Computed values

Within r2SCAN, Ga2PAs (Pmn2_1, orthorhombic) is found to have a computed band gap of 1.6 eV. As measured, GaP0.5As0.5 (alloy, F-43m) has a band gap of 2.05 eV.

CaRu2PAs (I4mm, tetragonal) was studied in PBE, where its computed band gap equals 0.0 eV.

BAl3AsSb3 (R3m, rhombohedral) was studied in PBE, where its computed band gap equals 0.0 eV.

W4S3Se5 (Cm, monoclinic) (Cm-type order, 50% pairs of dissimilar atoms) was studied in r2SCAN+D3(BJ), where its computed band gap equals 1.0 eV.

yttrium monochloride (R-3m, rhombohedral) was studied in HSE06, where its computed band gap equals 0.0 eV.

Within PBE, BST 50/50 (P4/mmm, tetragonal) (under an applied pressure of 6 GPa) is found to have a computed band gap of 1.9 eV. As measured, BaSrTi2O6 (alloy, Pm-3m) has a band gap of 3.46 eV (film, optical absorption edge).

rock salt caesium fluoride was studied in HSE06, where its computed band gap equals 7.4 eV. Measurements on CsF (Fm-3m) find a band gap of 9.9 eV (rocksalt).

Within optB88-vdW, HfZrTi4N6 (C2/m) (+2.4% uniaxial strain along [001]) is found to have a computed band gap of 0.0 eV.